Calculated properties

K4IClBr2 (I-4, no. 82), (001) in-plane biaxial strain of +2.25%, no out-of-plane cell relaxation
functional: HSEsol
computed smallest direct gap: 4.910 eV

SrBaF4 (P4/mmm, no. 123)
functional: PBEsol
remark: doubtful
hole mass (harmonic mean over directions): 2.851 m_e

MgLiAgO2 (C2/m, no. 12), lattice parameters set to KLiMgO2 values
functional: HSE06
computed band gap: 1.2 eV

Y2AsPSe8 (C2)
functional: HSE06+D3(BJ)
formation energy: -0.9 eV per atom

α-GaAgO2, strained +4.5% in shear between [11-20] and [0001]
functional: GLLB-SC
computed band gap: 1.6 eV
measured: unstrained GaAgO2 (R-3m): optical gap 2.38 eV (optical onset)

SnMoW (I4/mmm, no. 139), at 1.5 GPa
functional: HSE06
volume: 18 Å³ per atom

BiNiIn2AgSb (C2, no. 5), at 8 GPa
functional: HSE06
density of states within about 0.2 eV of the Fermi level: 0.388 states/eV per atom

Pb4O2F2IBr (Cmm2, no. 35)
functional: r²SCAN
formation energy: -1.7 eV per atom

W3V2Ti2 (R-3m, no. 166)
functional: vdW-DF3-opt2
density of states within about 0.2 eV of the Fermi level: 1.419 states/eV per atom

W2HfC3 (P-3m1, no. 164)
functional: PBEsol
remark: without LO-TO splitting
highest zone-center phonon frequency: 669 cm⁻¹

In2Se5S (P1, no. 1)
functional: r2SCAN+D3(BJ)
remark: without LO-TO splitting
highest zone-center phonon frequency: 298 cm⁻¹

Zn4S2SeTe (Cm, no. 8)
functional: LDA
formation energy: -0.7 eV per atom

Zn3Cu2Rh (P4/mmm, no. 123)
functional: MACE-MPA-0 (machine-learned potential)
remark: without LO-TO splitting
highest zone-center phonon frequency: 188 cm⁻¹

LiCsS (R-3m, no. 166)
functional: PBEsol
mean electron effective mass: 0.41 electron masses

L12 Co3Ta (Pm-3m, no. 221), +1.5% equibiaxial strain in (001)
functional: SCAN
volume: 12 Å³ per atom
measured: unstrained Co3Ta (Pm-3m): volume 12.36 Å³/atom (diffraction)

SnPb3S3Se (Pmmm)
functional: PET-OMat-S (machine-learned potential)
volume: 27 Å³ per atom